First-principles data

CaC2-type barium peroxide, uniaxial strain ∥ [110]: +0.75%
functional: HSE06
mean atomic volume: 16.6 Å³/atom
experiment: unstrained BaO2 (I4/mmm): volume 16.52 Å³/atom (diffraction)

MgZn2Te3 (space group P3m1)
functional: M06-HF
calculated direct band gap: 7.369 eV

K2GaInO4 (space group P2/m)
functional: DD-RSH-CAM+SOC
calculated direct band gap: 5.800 eV

GaAl3N3P (space group Cm), +3% biaxial strain in the (010) plane, other dimensions held
functional: PET-MAD-S 1.6 (machine-learned potential)
remark: without LO-TO splitting
highest Γ-point phonon frequency: 643 1/cm